DFT results

[revTPSS] Pb3Zn6La2Si (P-6m2, No. 187) (remark: doubtful: it includes the strain energy of another functional's geometry): energy of mixing ΔE_mix (reference states: LaZn3Si2 and LaZn3Pb2, both in space group P6/mmm) = 24.04 meV/atom
[DFT-PBEsol] SnMn2W (Fm-3m, No. 225): average DOS within approximately ±0.4 eV of the Fermi level = 0.554 states/eV per atom
[DFT-PBEsol] SnGe15 (P3m1), neutral Ge vacancy (site 6 of 15), 48-atom cell, Sn-rich: defect formation enthalpy ΔHf = 2.30 eV
[DFT (LDA)] SnMoS4 (Cm), sheet, 2 layers: cleavage energy Ecl = 0.45 J/m^2
[DFT (LDA)] (10-10) NiFe2 surface (P-3m1, No. 164), 16.8 Å thick film: calculated electronic band gap = 0.00 eV
[SevenNet-0 (machine-learned potential)] SnNiBr6 (R3, No. 146) (remark: doubtful: it includes the strain energy of another functional's geometry): enthalpy of formation = -0.67 eV per atom
[DFT-PBEsol] ordered W0.5Mo0.5SSe (Cm, No. 8), two-dimensional (2D) nanosheet, 2-layer stack: ionisation energy = 5.22 eV
[DFT-r2SCAN] (010) CuRbBr3 surface (Pbcn, No. 60), 6.1 Å thick film (remark: not the ground state): largest single-site spin moment (m_max) = 0.505 Bohr magnetons
[DFT-HSE06] In4AsPO10 (P1, No. 1) (remark: doubtful: it includes the strain energy of another functional's geometry): energy of mixing ΔE_mix (reference states: In2PO5 and In2AsO5, both in space group P-1) = 3.724 meV/atom
[DFT (LDA)] (110) Al2AgCo surface (P4/mmm, No. 123), 4.0 Å thick film: magnetic moment per atom = 0.04 Bohr magnetons per atom
[DFT-PBEsol] (11-20) Sn2CuAu surface (P-3m1, No. 164), 6.3 Å thick film: surface energy σ = 0.92 J/m^2
[rev-vdW-DF2] Tl4O3 (P21/m, No. 11), two-dimensional (2D) nanosheet, 2-layer stack: harmonic average of the effective mass of holes over crystal directions = 0.743 m_0
[PBE+D3(BJ)] GaS (P-6m2, No. 187), two-dimensional (2D) nanosheet, 4-layer stack: EA = 3.91 eV
[HSE06@PBE] CdTeMoO6 (P-421m, No. 113), two-dimensional (2D) nanosheet, 1 ML: calculated electronic band gap = 4.65 eV; vs measured: bulk CdTeMoO6 (tetragonal, P-421m): band gap = 3.59 eV
[rev-vdW-DF2] 1T-CrTe2 (P-3m1), Br substituting for Te, 1 in 18: substitution energy E_sub = -0.86 eV
[HSE06@PBE] (010) m-ZrO2 surface, 10.5 Å thick film: ionisation energy = 4.85 eV
[PBE0@PBE] (110) LiSi2N3 surface (Cmc21, No. 36), 13.8 Å thick film: calculated electronic band gap = 5.78 eV; vs measured: bulk LiSi2N3 (Cmc21): band gap = 6.4 eV (powder)
[r2SCAN+rVV10] D022 ZrAl3 (I4/mmm), neutral Zr vacancy, 36-atom cell, Al-rich (remark: doubtful: it includes the strain energy of another functional's geometry): defect formation enthalpy ΔHf = 1.37 eV
[DFT-PBEsol] ordered W0.25Mo0.75N (P-6m2, No. 187), Vac_N[0] (next to 6 Mo), 32 atoms per supercell: average outward breathing displacement of the defect's nearest neighbours = -0.004 angstrom, maximum host-atom displacement Δr_max = 0.060 angstrom
[PET-OMAD-S (machine-learned potential)] (10-10) Zr3CN2 surface (P-3m1, No. 164), 5.6 Å thick film: surface energy σ = 3.00 J/m^2
[PBE+D3(BJ)] ordered In0.25Ga0.75Se0.25S0.75 (P3m1, No. 156), Vac_Se[0], 32 atoms per supercell: average outward breathing displacement of the defect's nearest neighbours = -0.214 angstrom, maximum host-atom displacement Δr_max = 0.221 angstrom
[DFT-PBE] (110) marcasite-type CuSe2 surface, 7.9 Å thick film: average DOS within approximately ±0.2 eV of the Fermi level = 0.522 states/eV per atom
[DFT-PBEsol] (110) B2 FeCo surface (Pm-3m, No. 221), 12.1 Å thick film: magnetic moment per atom = 2.25 Bohr magnetons per atom
[PET-OMat-S (machine-learned potential)] ordered Al0.125In0.125Ga0.75P0.25As0.75 (Cm, No. 8): volume = 23.7 Å³/atom
[DFT-PBEsol] Na2TaNbS6 (R3): harmonic average of the effective mass of holes over crystal directions = 0.781 m_0
[DFT-PBE] ordered Ga0.2Al0.8P (I-4, No. 82): harmonic average of the effective mass of holes over crystal directions = 0.326 m_0
[rev-vdW-DF2] TiPbCl6 (R3, No. 146): cell length a = 6.797 angstrom, calculated density = 3.531 g/cm^3, mean nearest-neighbor separation = 2.418 angstrom, mean spacing of neighbouring layers = 5.497 angstrom
[DFT (LDA)] Sc2InN3 (C2/m): calculated maximum gap around the Fermi energy = 0.900 eV, calculated highest occupied to lowest unoccupied eigenvalue gap = 0.900 eV
[PET-OMat-S (machine-learned potential)] L10 AlTi, Vac_Al[0], 32-site supercell, μ_Ti at the Ti-rich limit: defect formation enthalpy ΔHf = 1.74 eV
[PET-OMAD-S (machine-learned potential)] Ga2AlN3 (P-3m1, No. 164): volume = 9.0 Å³/atom
[DFT-PBEsol] ordered Sc0.25Al0.75N (Cm, No. 8): volume = 11.3 Å³/atom
[PBE+D3(BJ)] As2Sb2Se3Te3 (Cm), sheet, 1 layer (remark: doubtful): EA = 4.07 eV